Simulation summary

At the r2SCAN+U level, Rb2Cu2O3 [Ima2, #46] shows an atomic volume of 22 Å3/atom. At the r²SCAN level, ZnCoSe2 [P-4m2, #115] shows an atomic volume of 22 Å3/atom. At the r²SCAN level, Cs2Hg15Cd2 [R-3m] shows an atomic volume of 30 Å3/atom. According to r²SCAN, SrC3Br [P-3m1, #164] has an atomic volume of 19 Å3/atom. According to HSE, PbCu9Cd3Sb3S13 [R3, #146] has an atomic volume of 21 Å3/atom. As measured, RbSbS2 (P1) has a volume of 29.52 Å³/atom (diffraction). According to r2SCAN+rVV10, RbSbS2 [C2/c, #15] has an atomic volume of 32 Å3/atom. According to r²SCAN, SrCu9Au4 [P-31m, #162] has an atomic volume of 16 Å3/atom. At the r²SCAN level, KNa2Pb3Mg3In3Se12 [P2/m] shows an atomic volume of 25 Å3/atom. According to r²SCAN, VSiO4 [Cmcm, #63] has an atomic volume of 11 Å3/atom. At the r²SCAN level, Tl5Fe8S10 [I4/m, #87] shows an atomic volume of 21 Å3/atom. According to r²SCAN, RuSe [P6_3/mmc, #194] has an atomic volume of 16 Å3/atom. According to HSE06+D3, GeSbTe [Pnna] has an atomic volume of 30 Å3/atom. When TaSe2 (P63/mmc) is measured, the volume is 21.58 Å³/atom (diffraction). At the optB86b-vdW level, 2Ha-tantalum diselenide shows an atomic volume of 22 Å3/atom. According to r²SCAN, Sc3B4S [R-3m, #166] has an atomic volume of 12 Å3/atom. According to rev-vdW-DF2, TaNbSe6 [Pm] has an atomic volume of 21 Å3/atom. At the r²SCAN level, Se8S [C2, #5] shows an atomic volume of 29 Å3/atom. According to r2SCAN+rVV10, SnGeF6 [R-3, #148] has an atomic volume of 14 Å3/atom. At the r²SCAN level, Sr4Ca2V5MoO18 [P4/mmm] shows an atomic volume of 11 Å3/atom. According to r²SCAN, MnIrP8 [P-1] has an atomic volume of 15 Å3/atom. At the r²SCAN level, Ba3MoN3 [P63/m] shows an atomic volume of 25 Å3/atom. At the r2SCAN+rVV10 level, Na3AgTe2 [Ibam] shows an atomic volume of 31 Å3/atom. At the r²SCAN level, HfTaCP [R3m, #160] shows an atomic volume of 14 Å3/atom. According to r²SCAN, Zr3SnO [Cmcm, #63] has an atomic volume of 18 Å3/atom. Measurements on ReO2 (Pbcn) find a volume of 10.41 Å³/atom (diffraction). According to r2SCAN+rVV10, ReO2 [Pbcn] has an atomic volume of 10 Å3/atom. According to r²SCAN, BePtS2 [P-4m2] has an atomic volume of 17 Å3/atom. According to r²SCAN, ReBO4 [I4_1/amd, #141] has an atomic volume of 9 Å3/atom. At the r²SCAN level, LiPd2Be15 [P3m1, #156] shows an atomic volume of 9 Å3/atom. At the r²SCAN level, Tc7Ni [P-3m1] shows an atomic volume of 14 Å3/atom. At the r2SCAN+D4 level, AsBrF2 [Pca2_1, #29] shows an atomic volume of 23 Å3/atom. According to r²SCAN, Ba2YGaO5 [P2_1/c, #14] has an atomic volume of 17 Å3/atom. At the r2SCAN+rVV10 level, Ba2Ag [R-3m, #166] shows an atomic volume of 50 Å3/atom. At the r²SCAN level, Zr4P3Te [P-6m2, #187] shows an atomic volume of 20 Å3/atom.